First-principles data

## Cs2IBr [P4/mmm], 1 + 1 superlattice
DFT-PBEsol results
D_calc: 4.622 g/cm³
⟨d_NN⟩: 3.806 Å
lattice parameter a: 6.211 Å
unit-cell edge length c: 4.401 Å
average distance d_avg from I to the 8 nearest atoms: 3.806 Å
average distance d_avg from Br to the 8 nearest atoms: 3.806 Å

## Ga4P2SbAs [Pm, monoclinic], superlattice with a 2 + 2 repeat
DFT-PBEsol results
D_calc: 4.926 g/cm³
⟨d_NN⟩: 2.407 Å
lattice parameter a: 6.905 Å
unit-cell edge length b: 3.991 Å
unit-cell edge length c: 13.15 Å
lattice parameter β (conventional cell): 90.25 °

## SnNi3 [Pmmn, orthorhombic]
DFT-PBEsol results
D_calc: 9.852 g/cm³
⟨d_NN⟩: 2.524 Å
lattice parameter a: 4.209 Å
unit-cell edge length b: 5.260 Å
unit-cell edge length c: 4.489 Å
average distance d_avg from Sn to the 12 nearest atoms: 2.612 Å

## SnSb [P6/mmm], 3 + 3 superlattice
DFT-r2SCAN results
D_calc: 7.104 g/cm³
⟨d_NN⟩: 3.066 Å
lattice parameter a: 3.248 Å
unit-cell edge length c: 18.45 Å
average distance d_avg from Sn to the 8 nearest atoms: 3.202 Å
average distance d_avg from Sb to the 8 nearest atoms: 3.208 Å
experiment: SnSb (B1, Fm-3m): density 6.94 g/cm³

## Ca2Bi [I4/mmm, tetragonal]
DFT-PBEsol results
D_calc: 4.984 g/cm³
⟨d_NN⟩: 3.230 Å
lattice parameter a: 4.785 Å
unit-cell edge length c: 16.83 Å
average distance d_avg from Ca to the 5 nearest atoms: 3.360 Å
experiment: a = 4.72, c = 16.54 Å (diffraction)

## TaPbS2 [P6_3/mmc, hexagonal]
DFT-PBEsol results
D_calc: 8.847 g/cm³
⟨d_NN⟩: 2.571 Å
lattice parameter a: 3.323 Å
unit-cell edge length c: 17.76 Å
average distance d_avg from Pb to the 2 nearest atoms: 2.895 Å
experiment: a = 3.32 Å (hexagonal)

## Pb4TeSSe2 [P2_1/m, monoclinic], superlattice with a 2 + 2 repeat
DFT-PBEsol results
D_calc: 8.228 g/cm³
⟨d_NN⟩: 3.014 Å
lattice parameter a: 8.665 Å
unit-cell edge length b: 4.330 Å
unit-cell edge length c: 12.33 Å
lattice parameter β (conventional cell): 90.03 °

## LuIr3B2 [P6/mmm, hexagonal]
DFT-PBEsol results
D_calc: 16.43 g/cm³
⟨d_NN⟩: 2.348 Å
lattice parameter a: 5.393 Å
unit-cell edge length c: 3.102 Å
average distance d_avg from Lu to the 20 nearest atoms: 3.111 Å

## Zr2TaTiSi4 [Pm, monoclinic], superlattice with a 2 + 2 repeat
DFT-PBEsol results
D_calc: 6.792 g/cm³
⟨d_NN⟩: 2.529 Å
lattice parameter a: 6.692 Å
unit-cell edge length b: 3.722 Å
unit-cell edge length c: 10.28 Å
lattice parameter β (conventional cell): 90.02 °

## wurtzite MgO
DFT-PBE results
D_calc: 2.756 g/cm³
⟨d_NN⟩: 1.990 Å
lattice parameter a: 3.312 Å
unit-cell edge length c: 5.113 Å
average distance d_avg from Mg to the 4 nearest atoms: 1.994 Å
experiment: MgO (Fm-3m): density 3.58 g/cm³ (Irtran 5)

## Ag2CoSn [Pm, monoclinic]
DFT-PBEsol results
D_calc: 9.964 g/cm³
⟨d_NN⟩: 2.644 Å
lattice parameter a: 4.918 Å
unit-cell edge length b: 4.570 Å
unit-cell edge length c: 5.834 Å
lattice parameter β (conventional cell): 90.42 °

## Al3Ga3P2As2Sb2 [Pm], 1 + 1 superlattice
DFT-PBEsol results
D_calc: 4.342 g/cm³
⟨d_NN⟩: 2.430 Å
lattice parameter a: 5.737 Å
unit-cell edge length b: 4.070 Å
unit-cell edge length c: 12.21 Å
lattice parameter β (conventional cell): 90.02 °

## AlGaPAs [R3m, rhombohedral], superlattice with a 1 + 1 repeat
DFT-PBEsol results
D_calc: 3.915 g/cm³
⟨d_NN⟩: 2.387 Å
lattice parameter a: 3.931 Å
unit-cell edge length c: 19.26 Å
average distance d_avg from Al to the 4 nearest atoms: 2.410 Å
average distance d_avg from Ga to the 4 nearest atoms: 2.406 Å

## ZnSnSbAs [I2_12_12_1, orthorhombic], superlattice with a 1 + 1 repeat
DFT-r2SCAN results
D_calc: 5.572 g/cm³
⟨d_NN⟩: 2.570 Å
lattice parameter a: 6.084 Å
unit-cell edge length b: 6.093 Å
unit-cell edge length c: 12.24 Å
average distance d_avg from Sb to the 4 nearest atoms: 2.712 Å

## CsLaHfZrO6 [Amm2], 2 + 2 superlattice
DFT-PBE results
D_calc: 7.129 g/cm³
⟨d_NN⟩: 2.211 Å
lattice parameter a: 16.77 Å
unit-cell edge length b: 5.927 Å
unit-cell edge length c: 5.978 Å
average distance d_avg from Zr to the 6 nearest atoms: 2.122 Å

## Co2PdPtNi2 [P3m1, trigonal], superlattice with a 1 + 1 repeat
DFT-PBEsol results
D_calc: 12.23 g/cm³
⟨d_NN⟩: 2.475 Å
lattice parameter a: 2.605 Å
unit-cell edge length c: 12.40 Å
average distance d_avg from Pt to the 12 nearest atoms: 2.624 Å
average distance d_avg from Pd to the 12 nearest atoms: 2.613 Å

## TiWAl4 [F-43m, cubic]
DFT-PBE results
D_calc: 6.139 g/cm³
⟨d_NN⟩: 2.676 Å
lattice parameter a: 7.163 Å
average distance d_avg from Al to the 6 nearest atoms: 2.532 Å

## ZnCdTi2C2Se2 [Pmm2, orthorhombic], superlattice with a 1 + 1 repeat
DFT-PBE results
D_calc: 5.011 g/cm³
⟨d_NN⟩: 2.163 Å
lattice parameter a: 3.535 Å
unit-cell edge length b: 7.675 Å
unit-cell edge length c: 5.563 Å
average distance d_avg from Cd to the 2 nearest atoms: 2.262 Å

## SnTiSe4 [I-4, tetragonal]
DFT-PBE results
D_calc: 4.171 g/cm³
⟨d_NN⟩: 2.442 Å
lattice parameter a: 6.019 Å
unit-cell edge length c: 10.60 Å
average distance d_avg from Ti to the 4 nearest atoms: 2.414 Å

## In2AlGaSSe3 [P3m1, trigonal], superlattice with a 2 + 2 repeat
PBE+D3(BJ) results
D_calc: 4.773 g/cm³
⟨d_NN⟩: 2.533 Å
lattice parameter a: 3.831 Å
unit-cell edge length c: 32.59 Å
average distance d_avg from Ga to the 4 nearest atoms: 2.499 Å
average distance d_avg from Al to the 4 nearest atoms: 2.490 Å

## MnFeCoNi [Pmmn, orthorhombic], superlattice with a 1 + 1 repeat
DFT-PBE results
D_calc: 8.192 g/cm³
⟨d_NN⟩: 2.439 Å
lattice parameter a: 2.893 Å
unit-cell edge length b: 4.030 Å
unit-cell edge length c: 7.942 Å
average distance d_avg from Co to the 8 nearest atoms: 2.469 Å

## LaScTaNbO8 [Cm, monoclinic], superlattice with a 2 + 2 repeat
DFT-PBEsol results
D_calc: 6.110 g/cm³
⟨d_NN⟩: 1.971 Å
lattice parameter a: 14.93 Å
unit-cell edge length b: 3.885 Å
unit-cell edge length c: 11.01 Å
lattice parameter β (conventional cell): 94.21 °

## Co3SiGe [P-6m2, hexagonal], superlattice with a 3 + 3 repeat
DFT-PBEsol results
D_calc: 7.683 g/cm³
⟨d_NN⟩: 2.272 Å
lattice parameter a: 3.821 Å
unit-cell edge length c: 14.23 Å
average distance d_avg from Ge to the 3 nearest atoms: 2.303 Å
average distance d_avg from Si to the 3 nearest atoms: 2.313 Å

## TiNbTa2Si8 [C222, orthorhombic], superlattice with a 2 + 2 repeat
DFT-PBE results
D_calc: 6.899 g/cm³
⟨d_NN⟩: 2.551 Å
lattice parameter a: 4.807 Å
unit-cell edge length b: 8.396 Å
unit-cell edge length c: 17.35 Å
average distance d_avg from Ti to the 14 nearest atoms: 2.860 Å

## Mg3SbAs [P2/m, monoclinic], superlattice with a 1 + 1 repeat
DFT-PBEsol results
D_calc: 3.812 g/cm³
⟨d_NN⟩: 2.731 Å
lattice parameter a: 6.939 Å
unit-cell edge length b: 4.428 Å
unit-cell edge length c: 7.647 Å
lattice parameter β (conventional cell): 90.80 °

## HfTiO4 [P2/c], 2 + 2 superlattice
DFT (LDA) results
D_calc: 6.537 g/cm³
⟨d_NN⟩: 1.931 Å
lattice parameter a: 5.421 Å
unit-cell edge length b: 5.433 Å
unit-cell edge length c: 5.681 Å
lattice parameter β (conventional cell): 118.2 °
experiment: HfTiO4 (Pbcn): density 7.21 g/cm³

## Al3Ga3As2Sb4 [Pm, monoclinic], superlattice with a 1 + 1 repeat
DFT-PBE results
D_calc: 4.584 g/cm³
⟨d_NN⟩: 2.587 Å
lattice parameter a: 7.429 Å
unit-cell edge length b: 4.298 Å
unit-cell edge length c: 10.52 Å
lattice parameter β (conventional cell): 90.09 °

## NbMoSe2S2 [Pm, monoclinic], superlattice with a 2 + 2 repeat
r2SCAN+D3(BJ) results
D_calc: 5.788 g/cm³
⟨d_NN⟩: 2.481 Å
lattice parameter a: 5.752 Å
unit-cell edge length b: 3.323 Å
unit-cell edge length c: 12.49 Å
lattice parameter β (conventional cell): 98.94 °

## ScInN2 [P3m1, trigonal], superlattice with a 2 + 2 repeat
DFT-PBEsol results
D_calc: 5.351 g/cm³
⟨d_NN⟩: 2.107 Å
lattice parameter a: 3.564 Å
average distance d_avg from In to the 4 nearest atoms: 2.158 Å
average distance d_avg from Sc to the 4 nearest atoms: 2.095 Å

## HfScN2 [P4/nmm, tetragonal], superlattice with a 2 + 2 repeat
DFT (LDA) results
D_calc: 9.496 g/cm³
⟨d_NN⟩: 2.184 Å
lattice parameter a: 3.144 Å
unit-cell edge length c: 8.900 Å
average distance d_avg from Sc to the 6 nearest atoms: 2.227 Å
average distance d_avg from Hf to the 6 nearest atoms: 2.221 Å

## AlGaP2 [P-4m2, tetragonal], superlattice with a 1 + 1 repeat
DFT-PBE results
D_calc: 3.157 g/cm³
⟨d_NN⟩: 2.382 Å
lattice parameter a: 3.895 Å
unit-cell edge length c: 5.500 Å
average distance d_avg from Ga to the 4 nearest atoms: 2.388 Å
average distance d_avg from Al to the 4 nearest atoms: 2.380 Å

## Ru2SiP [Pmc21]
DFT-PBEsol results
D_calc: 8.272 g/cm³
⟨d_NN⟩: 2.382 Å
lattice parameter a: 2.977 Å
unit-cell edge length b: 6.266 Å
unit-cell edge length c: 5.621 Å
average distance d_avg from Ru to the 6 nearest atoms: 2.425 Å